DFT results

According to hybrid DFT (HSE06), an As-for-Se substitution (site 3 of 3) in a sheet of ordered InTe0.25Se0.375S0.375 (1 in 6) (remark: doubtful) has a workfunction of 5.82 eV.
At the hybrid DFT (HSE06) level, C1 N3 Zr6 (C2) shows an atomic volume of 14.7 Å³/atom.
According to DFT (PBEsol), La1 Pd2 Zr1 (110) (P4/mmm) (7.1 Å film) has a workfunction of 3.11 eV.
According to mTASK, a neutral N vacancy (next to 1 Ga) in In2Ga2N3As (R3m) (32-atom cell) has a mean density of states in a window of roughly ±0.4 eV centred on E_F of 0.105 states/eV per atom.
According to DFT (r2SCAN), NaLiY2F8 (Cmcm) has an enthalpy of formation of -4.03 eV per atom.
According to DFT-LDA, a neutral vacant N site (site 1 of 4) in B3 In1 N4 (P3m1) (32-atom cell, from the pure elements) (remark: doubtful: it includes the strain energy of another functional's geometry) has a formation energy E_f of -1.24 eV.
At the evGW@r2SCAN level, an Au-for-Mg substitution in Sr-åkermanite (Sr2MgSi2O7) (P-421m) (1 in 4) (remark: doubtful) shows a theoretical maximum bandgap in the neighbourhood of the Fermi energy of 3.697 eV. Experiment gives undoped Sr2MgSi2O7 (P-421m) an optical gap of 7.0 eV (roughly, between 10 K and room temperature, from the excitation spectra of Eu²⁺).
At the PET-MAD-S 1.6+D3(BJ) (machine-learned potential) level, a Sn-for-Al substitution in Al1 Cu2 Se4 Tl1 (I-4) (1 in 4) shows a substitution energy of 1.81 eV.
According to DFT (PBEsol), a Pb-for-Sb substitution in La1 Mg8 Sb6 (R-3) (1 in 12) (remark: doubtful) has a mean density of states in a window of roughly ±0.4 eV centred on E_F of 0.180 states/eV per atom.
According to MACE-MPA-0 (machine-learned potential), a neutral Fe vacancy (next to 8 Fe) in Fe5Co2Ni (I4/mmm) (32-atom cell, from the pure elements) has a formation energy E_f of 1.79 eV.
At the HSE12s level, neutral antisite Sc on the Bi sublattice in Bi1 Sb1 Sc2 Ti2 (I4mm) (30-atom cell) shows a mean density of states in a window of roughly ±0.4 eV centred on E_F of 0.869 states/eV per atom.
At the DFT-LDA level, Rh3In (I4/mmm) shows a theoretical bandgap of 0.00 eV.
According to DFT (PBEsol), C9 Mo17 Nb1 (Cm) has a mean density of states in a window of roughly ±0.4 eV centred on E_F of 0.620 states/eV per atom.
According to PET-OMat-S (machine-learned potential), a Sb-for-Si substitution in Ge1 Hf1 N4 Si1 (I212121) (1 in 4) (remark: doubtful: it relaxed to a cell whose proportions differ from the given one's by over 8%) has a substitution energy of 5.22 eV.
At the r2SCAN+rVV10 level, Cr1 Ir2 (001) (Cmcm) (8.5 Å film) shows a surface energy per unit area of 3.19 J m⁻².
At the DFT (PBEsol) level, a neutral vacant Ti site in C5 Si4 Ti1 (Imm2) (50-atom cell) shows a total spin moment per cell of 2 μB.
According to SOGGA, a Cu-for-Mn substitution (next to 3 Br and 3 Cl) in ordered MnClBr0.5I0.5 (Cm) (1 in 8) (remark: doubtful: the moment doesn't fit the electron count, so bands are partly filled on this k-mesh) has a total spin moment per cell of 4.278 μB and a largest local magnetic moment (spin contribution) of 4.409 μB.
At the DFT-LDA level, Au3 Sc1 (001) (Pmmn) (5.0 Å film) (remark: doubtful: it includes the strain energy of another functional's geometry) shows a surface energy per unit area of 1.25 J m⁻².
According to DFT (PBEsol), Fe1 Ga3 Nb2 (10-10) (P63/mmc) (8.7 Å film) has a workfunction of 4.06 eV.
According to hybrid DFT (HSE06), Hf1 O8 Sn3 (P2) has a theoretical bandgap of 4.18 eV.
According to DFT (PBEsol), Na2CdGeO4 (I-4) has a m_e* of 0.35 m_e.
According to r2SCAN+D3(BJ)-ATM+SOC, C5 Hf1 Nb3 W1 (R3m) has a mean density of states in a window of roughly ±0.4 eV centred on E_F of 0.314 states/eV per atom.
At the DFT (r2SCAN) level, a neutral vacant Co site (site 2 of 4) in Co7 Ge4 (P-6m2) (33-atom cell, Co-rich) (remark: doubtful) shows a formation energy E_f of -0.48 eV.
According to DFT (r2SCAN), Ga substituting for Sn in CaPtSn (P31m) (1 in 9) has a mean density of states in a window of roughly ±0.4 eV centred on E_F of 0.432 states/eV per atom.
According to r2SCAN+D3(BJ), Ge1 S2 Se4 Sn2 (C2/m) has a hole conductivity effective mass (directional harmonic mean) of 0.529 m_e.
According to hybrid DFT (HSE06), Cl1 Cs5 F4 (110) (C2/m) (8.1 Å film) has an E_vac − E_VBM of 6.20 eV.
At the hybrid DFT (HSE06) level, Hf substituting for Bi in La2BiO2 (I4/mmm) (1 in 5) shows a mean density of states in a window of roughly ±0.4 eV centred on E_F of 0.047 states/eV per atom.
At the rMS-RPBEl level, C3 Si2 W1 (100) (I-4m2) (9.3 Å film) shows a mean density of states in a window of roughly ±0.2 eV centred on E_F of 0.279 states/eV per atom.
According to DFT (r2SCAN), a neutral H interstitial in Nb3 W5 (Im-3m) (32-atom cell, Nb-rich) has a formation energy E_f of 0.10 eV.
According to MACE-MPA-0 (machine-learned potential), a neutral H interstitial in ordered Sn0.25Ge0.375Si0.375 (Amm2) (32-atom cell, from the pure elements) has a formation energy E_f of 0.74 eV.
According to DFT (r2SCAN), a neutral Hf vacancy in ScHfPtPd (F-43m) (32-atom cell, from the pure elements) (remark: doubtful) has a formation energy E_f of 0.62 eV.
At the DFT (PBEsol) level, Ge2 Lu2 O7 (110) (C2/m) (10.7 Å film) shows a surface energy per unit area of 0.97 J m⁻².